lanthanum sesquiselenide (La2Se3) (P21/m)
functional: r2SCAN+rVV10
calculated min. direct gap: 1.848 eV
measured: La2Se3 (I-43d): band gap 2.3 eV

Li2PbGeS3Se (Cm)
functional: HISS
calculated min. direct gap: 3.315 eV

Al2BGaN4 (I-4)
functional: DD-RSH-CAM
calculated min. direct gap: 5.002 eV

β-tungsten(VI) oxide (Pbcn), under 6 GPa
functional: HSE06 hybrid DFT
calculated min. direct gap: 2.927 eV
measured: WO3 (P21/c) at ambient pressure: smallest direct gap 3.5 eV (direct optical gap, photoelectrochemical)

Al3As5GaTl (Imm2)
functional: B1WC
calculated min. direct gap: 1.286 eV

Cd5Hg2S6Se (Imm2), +2% uniaxial strain along [100]
functional: HSE06 hybrid DFT
calculated min. direct gap: 1.245 eV
total energy per atom referenced to zero strain: 1.653 meV/atom
uniaxial stress (tension positive): 1.020 GPa

monoclinic wolframite scandium niobate
functional: HISS+SOC
calculated min. direct gap: 6.014 eV
measured: band gap 4.8 eV (monoclinic wolframite-type, powder, UV-vis diffuse reflectance)

AlN4Sc2Y (R-3m), (10-10)-plane biaxial strain: +0.8%
functional: M06-SX
calculated min. direct gap: 2.625 eV

Pb2SSeTe2Zn2 (Pm)
functional: HSE06 hybrid DFT
calculated min. direct gap: 1.728 eV

Pb8S3SeTe4 (R-3m)
functional: r2SCANh
calculated min. direct gap: 1.234 eV

Cl2SSr2 (R-3m)
functional: B1WC
calculated min. direct gap: 5.239 eV

InGaAt6 (C2)
functional: HSE06+D3(BJ)
calculated min. direct gap: 1.397 eV

GaGeSbSe (P3m1)
functional: B3PW91
calculated min. direct gap: 1.122 eV

Li2GeF6 (P-31m)
functional: HSE06 hybrid DFT
calculated min. direct gap: 8.947 eV

Cl5F3Pd2 (Cm), -3.6% biaxial (001) strain at constant perpendicular cell length
functional: PBE0
remark: doubtful
calculated min. direct gap: 2.012 eV

Ga2Se2Te (I41md), +4.5% biaxial strain in the (100) plane
functional: B1WC
calculated min. direct gap: 2.116 eV

AgCuHgS4Sn (I-4)
functional: B3LYP
calculated min. direct gap: 1.043 eV

In4P3As (P3m1), +2.4% uniaxial strain along [0001], other dimensions held
functional: DFT (PBEsol)
remark: doubtful: the gap is so narrow that the bands may be crossed or inverted
calculated min. direct gap: 0.059 eV

HgO8W2Zn3 (P1), +1.2% strain applied along the [001] axis
functional: r2SCAN meta-GGA
calculated min. direct gap: 1.619 eV

CdZnSeTe (P3m1), -4.5% biaxial strain in the (0001) plane
functional: r2SCAN+D3(BJ)+SOC
remark: doubtful: the gap is so narrow that the bands may be crossed or inverted
calculated min. direct gap: 0.116 eV

zinc-blende magnesium telluride, -3.6% strain applied along the [001] axis
functional: DSH
calculated min. direct gap: 3.643 eV
measured: unstrained MgTe (F-43m): band gap 3.5 eV (quoted in the Experimental column of Table 1)

Si2Sn (P2/m)
functional: DFT-LDA
remark: doubtful: the gap is so narrow that the bands may be crossed or inverted
calculated min. direct gap: 0.104 eV

CSe (P213)
functional: rev-vdW-DF2
calculated min. direct gap: 1.145 eV

As2MgO6 (P-31m)
functional: HSE06 hybrid DFT
calculated min. direct gap: 5.614 eV

CdP4Sn2Sr (I-4)
functional: MN15-L
calculated min. direct gap: 0.971 eV

MgSiTe4Tl2 (I-42m), +1.5% strain applied along the [100] axis
functional: HSE06 hybrid DFT
calculated min. direct gap: 1.178 eV
total energy per atom referenced to zero strain: 0.536 meV/atom
uniaxial stress (tension positive): 0.346 GPa

As2Na4Zn (R-3m)
functional: r2SCAN0
calculated min. direct gap: 2.257 eV

GaInN4Sc2 (Cmmm)
functional: HSE06 hybrid DFT
calculated min. direct gap: 1.700 eV

Li3Sb (Fm-3m), +1% biaxial strain in the (001) plane
functional: evGW0@PBEsol
calculated min. direct gap: 3.143 eV
measured: Li3Sb (Fm-3m): smallest direct gap 3.1 eV (film, optical)

zinc-blende SiGe (F-43m), +2.4% uniaxial strain along [001]
functional: DFT (PBEsol)
calculated min. direct gap: 1.378 eV

AlGePS (P3m1), at the lattice parameters of AlPSiS
functional: vdW-DF3-opt1
calculated min. direct gap: 1.878 eV

Sr2YAuO6 (Fm-3m), on the lattice of Ba2YAuO6
functional: HSE06 hybrid DFT
calculated min. direct gap: 3.310 eV